Calculated properties

Task: estimate the rev-vdW-DF2 result for the neutral point defect V_In (site 2 of 3) in In3GaSe4 (space group No. 156) (supercell of 32 atoms).
Answer: average outward relaxation of the first-neighbor shell around the defect -0.401 Å and maximum host-atom displacement 1.686 Å

Task: estimate the PBEsol result for Si3Ge2C3 (space group No. 42).
Answer: formation energy 0.29 eV per atom

Task: estimate the PBE result for a Mg2CdZnO4(11-20) slab (space group No. 156) (6.6 Å thick).
Answer: calculated band gap Eg 1.80 eV

Q: What does PBEsol give for the (100) surface of Ti2SiGe (space group C2/m) (8.7 Å film)?
A: The vacuum work function is 3.78 eV.

Q: What does r2SCAN give for Zr5CN4 (space group No. 12)?
A: The mean density of states in a window of roughly ±0.4 eV centred on EF is 0.284 states/eV per atom.

Task: estimate the r2SCAN result for the point defect P_C (next to 2 Mo and 4 W) in WMoC (space group No. 18) (dopant: P, 12.5%) (remark: doubtful: the average over energy may be far from the value at the Fermi level itself, and can even change the other way).
Answer: mean density of states in a window of roughly ±0.4 eV centred on EF 0.534 states/eV per atom

Task: estimate the PW91 result for a TaPbSe2(11-20) slab (space group No. 187) (5.1 Å thick) (remark: doubtful: it includes the strain energy of another functional's geometry).
Answer: surface formation energy 0.78 J/m^2

Task: estimate the PBEsol result for TeSe3 (space group No. 65).
Answer: mean density of states in a window of roughly ±0.4 eV centred on EF 0.546 states/eV per atom

Task: estimate the LDA result for an alpha-copper indium diselenide(110) slab (6.2 Å thick).
Answer: ionisation energy 5.44 eV
Experimentally, CuInSe2 (I-42d) has an ionisation energy of 5.65 eV (single crystal, (011) face, photoelectron spectroscopy).

Q: What does PET-MAD-S 1.6 (machine-learned potential) give for the neutral point defect Se_i in Cd2Zn2S3Se (space group No. 6) (32-site supercell, all Δμ = 0 relative to the elemental phases)?
A: The formation enthalpy is 1.61 eV.

Task: estimate the PET-OMat-S (machine-learned potential) result for a La2ScFeO6(11-20) slab (space group No. 187) (7.6 Å thick) (remark: not the ground state).
Answer: surface formation energy 0.68 J/m^2

Task: estimate the PBE result for Ru2Fe4CoNi5 (space group No. 107).
Answer: net spin moment 1.27 μB/atom

Task: estimate the PBE result for GaAlSbAs (space group No. 24).
Answer: reciprocal of the direction-averaged inverse hole effective mass 0.107 m₀, arithmetic mean of the Voigt and Reuss shear moduli 33.93 GPa, polycrystalline Young's modulus (Hill) 84.35 GPa, highest zone-center phonon frequency of the computed cell 338.2 1/cm and energy relative to the composition-weighted average of GaAlAs2 and GaAlSb2 in their P-4m2 forms 15.95 meV/atom

Task: estimate the PBE result for the point defect Si_Ga in InGaNSb (space group No. 160) (substituted fraction x = 1/7).
Answer: lattice parameter a 3.958 Å, unit-cell edge length c 19.90 Å, mean distance between the dopant and the closest atom 1.760 Å and volumetric strain based on volume per atom 0.100 %

Task: estimate the PBEsol result for the neutral point defect H_i in Ga2PAs (space group No. 8) (-0.75% equibiaxial strain in (11-20) ∥ cubic {110}, supercell size: 36 atoms, pure elemental reservoirs).
Answer: formation enthalpy 1.71 eV

Task: estimate the PBEsol result for the (11-20) surface of TiCrC2 (space group R-3m) (7.3 Å film).
Answer: surface formation energy 3.14 J/m^2

Task: estimate the WC result for a monoclinic zirconia(010) slab (space group No. 14) (7.8 Å thick).
Answer: E_vac − E_CBM 0.83 eV
In the lab, ZrO2 (phase not stated) shows an electron affinity of 2.4 eV.

Task: estimate the PBE+D3 result for a neutral Ga-on-Al antisite in In2GaAlO6 (space group R3) (40-atom cell, from the pure elements) (remark: doubtful: it includes the strain energy of another functional's geometry).
Answer: formation enthalpy 2.89 eV

Task: estimate the r²SCAN+D3(BJ) result for a free-standing 2D crystal of 2H-WSSe (number of layers: 1) (remark: doubtful).
Answer: E_vac − E_CBM 3.43 eV

Q: What does PBEsol give for a Pt2Si3(0001) slab (space group No. 194) (18.2 Å thick)?
A: The mean density of states in a window of roughly ±0.2 eV centred on EF is 0.316 states/eV per atom.

Task: estimate the PBEsol result for the (10-10) surface of TiPdGe (space group P-62m) (13.2 Å film).
Answer: vacuum work function 4.41 eV

Task: estimate the PBEsol result for CsZnBr3 (space group No. 194).
Answer: formation energy -1.38 eV per atom

Task: estimate the WC result for the neutral point defect H_i in GaAlP2 (space group No. 156) (36-site supercell, all Δμ = 0 relative to the elemental phases) (remark: doubtful: it includes the strain energy of another functional's geometry).
Answer: formation enthalpy 1.96 eV

Task: estimate the PBE result for MgZnAl4O8 (space group No. 216).
Answer: atomic volume 9.8 Å3/atom